- barium tin antimonide (Ba4SnSb) (I4mm): r2SCAN+rVV10 shear modulus G 15 GPa, Young's modulus 37 GPa
- Sr4Ta2O9 (P-3c1): r2SCAN+rVV10 shear modulus G 43 GPa, Young's modulus 115 GPa
- α′-Ag3In (Pm-3m): DFT-r2SCAN r2SCAN plasma frequency 8.60 eV, 300 K resistivity of 8-nm-wide square nanowires calculated with the r²SCAN functional 16.3 μΩ·cm, phonon-limited resistivity at 77 K from the Ziman formula (r2SCAN) 1.24 μΩ·cm, τ_Drude (300 K, r2SCAN) 11.5 fs, phonon-limited (1/ρ)(dρ/dT) at T = 300 K from r2SCAN 0.342 % per K, maximum-to-minimum directional resistivity ratio from the r²SCAN functional 1.00
- cadmium zinc selenide (CdZn2Se3) (Cc): a fit to the RPA's screening (on r2SCAN's bands) inverse screening radius 1.20 Å⁻¹
- bismuth scandium selenide (BiSc3Se2) (C2/c): anisotropic Eliashberg theory in r2SCAN T_c (anisotropic Eliashberg, r2SCAN) 1.8 K
- ZnIn2Te4 (zinc indium telluride) (I-4), temperature: 600, bands: hse06, carriers: holes, doping: 19: AMSET without the carriers' screening of phonons (r2SCAN's bands fitted to HSE06's, with spin-orbit coupling) p-type Seebeck coefficient S (10¹⁹ cm⁻³, 600 K, AMSET) 373 μV K⁻¹, peak thermoelectric power factor (PF) for holes calculated with AMSET at 600 K 13.3 μW/(cm K²), maximum p-type power factor along the best axis at 600 K from AMSET 13.4 μW/(cm K²), ratio of the maximum p-type power factor along the best axis to the worst-axis power factor at the same carrier concentration (AMSET, 600 K) 1.0, figure of merit zT at 600 K and optimal hole doping, using an assumed value of κ_l 0.55
- Ag-In compound AgIn (Pm-3m): DFT-r2SCAN ΔE_f 0.05 eV/atom
- CaF2-type cobalt disilicide: DFT-r2SCAN crystal density 5.08 g/cm³, energy relative to competing phases -78 meV/atom, DOS at the Fermi level 0.32 per eV per atom; vs lab value: density 4.9 g/cm³ (300 K)
- Bi4Te3Se3 (R3m): derived from AMSET without the carriers' screening of phonons (r2SCAN's bands fitted to HSE06's, with spin-orbit coupling), and from the phonons' Boltzmann equation (r2SCAN+D4) peak p-type ZT at 600 K with the lattice thermal conductivity scaled from 300 K 0.36
- Ba2Rh12Sb7 (P-6): DFT-r2SCAN ΔE_f -0.54 eV/atom
- Hf6CO2 (P-31m): DFT-r2SCAN ΔE_f -1.46 eV/atom
- double perovskite LiLa2TaO6, gap: G0W0: MPB, on r2SCAN with the gap of G0W0@r2SCAN shortest anomalous-dispersion wavelength λ_min of a waveguide 523 nm
- Bi3WO7 (C2): r2SCAN+U maximum atomic magnetic moment μ_max 0.38 μB, μ_0M_s 0.00 T, energy change from FM to the most stable non-FM ordering -5 meV per magnetic atom
- Tb-Cu-Al compound TbCu2Al3 (P6/mmm): DFT-r2SCAN hyperbolic bandwidth 0.00 eV, CIELAB chroma C*_ab 2, CIELAB L* 81, colour coordinate a* 1, CIE 1976 colour parameter b* -2, lowest of the three principal plasma energies 4.18 eV
- barium tin phosphide (BaSn2P2) (R-3m), temperature: 300, mass of: P, mass: 75.0: Boltzmann equation in PET-MAD, on a structure that the potential relaxed and DFT didn't, with P's mass set to 75 orientationally averaged κ_ph at T = 300 K from the BTE with a machine-learned force field and an artificial mass for one element 3.42 W/(m·K), lattice thermal conductivity along the most conductive direction at 300 K from the Boltzmann transport equation (machine-learned potential, atomic mass of one element changed) 4.10 W/(m·K), lowest directional κ_L at 300 K from the phonon Boltzmann transport equation using a machine-learning interatomic potential, with one element's mass modified 2.06 W/(m·K), κ_L,max/κ_L,min at 300 K with the mass of one element altered (MLIP, BTE) 1.99, average isotopically pure lattice thermal conductivity at 300 K (BTE, machine-learning potential, atomic mass of one element changed) 3.46 W/(m·K), MLIP-BTE average phonon linewidth normalized by frequency at 300 K with mass substitution on one element 1.29 %
- BeGeAsP (Cc): r2SCAN+rVV10 bulk modulus K 86 GPa
- magnesium vanadium oxide (Mg6VO8) (I4/mmm): r2SCAN+U ΔE_f -2.92 eV/atom
- Bi2MoO6 (Pca21): r2SCANh mean atomic volume 13.9 Å3/atom; vs lab value: volume 13.59 Å³/atom (diffraction)
- NaAg2Zn3 (P6/mmm): DFT-r2SCAN shear modulus G 28 GPa, Young's modulus 73 GPa
- Y4NiS3 (P2/c): DFT-r2SCAN crystal density 4.91 g/cm³, energy relative to competing phases 29 meV/atom, energy of cohesion 5.54 eV/atom, DOS at the Fermi level 0.40 per eV per atom
- rubidium sodium niobium oxide (RbNa2NbO4) (I-42m), (101) face: DFT-r2SCAN (remark: perhaps lowered by a distortion) E_surf 0.81 J/m2
- zinc blende cobalt(II) oxide: PBEsol+DMFT at 600 K with no U on the anions, paramagnetic, at long wavelengths long-wavelength refractive index from DMFT 1.996; vs lab value: CoO (Fm-3m): refractive index 2.3 (at 589 nm)
- Cu2MgSiTe3S (Cm): r2SCAN+rVV10 largest longitudinal-mode acousto-optic figure of merit 17.81 10⁻¹⁵ s³/kg, maximum Brillouin figure of merit n⁷p²/(ρv) 203.7 10⁻⁹ m² s/kg, pressure dependence of the mean index of refraction d⟨n⟩/dP -1.94 10⁻³ per GPa, max. stress optical coefficient (SOC) 48.2 per TPa
- terbium manganese silicide (TbMnSi) (P4/nmm): DFT-r2SCAN bulk modulus K 86 GPa
- vanadium molybdenum oxide (VMo2O6) (P42/mnm): r2SCAN+U DOS at the Fermi level 0.093 per eV per atom
- silver tin fluoride (AgSnF6) (P-1): DFT-r2SCAN mean atomic volume 14.5 Å3/atom; vs lab value: volume 14.73 Å³/atom (diffraction)
- CdAl4As4S (R3m), temperature: 300: Boltzmann equation in PET-MAD, on a structure that the potential relaxed and DFT didn't off-diagonal share of the lattice thermal conductivity at 300 K in an MLIP-based BTE calculation 1.00 %, Γ_4ph/Γ_total of heat-carrying modes (300 K, BTE, ML potential) 14.0 %, cutoff MFP giving half of the total lattice thermal conductivity at 300 K by the BTE with a machine-learned force field 98.0 nm, a-axis lattice thermal conductivity at 300 K (BTE, machine-learned potential) 26.45 W/(m·K), κ_L along b at 300 K (BTE, MLIP) 26.45 W/(m·K), c-axis lattice thermal conductivity at 300 K from the Boltzmann transport equation with a machine-learned potential 8.81 W/(m·K)
- sodium zinc antimonide (NaZn4Sb3) (P63/mmc), (10-10) face: DFT-PBEsol E_surf 0.35 J/m2
- Sc2TiIr5B2 (P4/mbm), (100) surface: DFT-r2SCAN E_surf 2.63 J/m2
- AlSiP (R3m): DFT-HSE06 lattice contribution to the thermal conductivity at 300 K, maximum over all directions (Boltzmann transport, HSE06) 89.19 W/(m·K)
- Tb2Rh6Si (Fm-3m), (111) surface: DFT-r2SCAN work function Φ 4.30 eV
- MgCdTeSe (R3m): r2SCAN with the gap of HSE06, with independent particles imaginary part of the film's refractive index at 193 nm 1.74, film n at 193 nm 2.09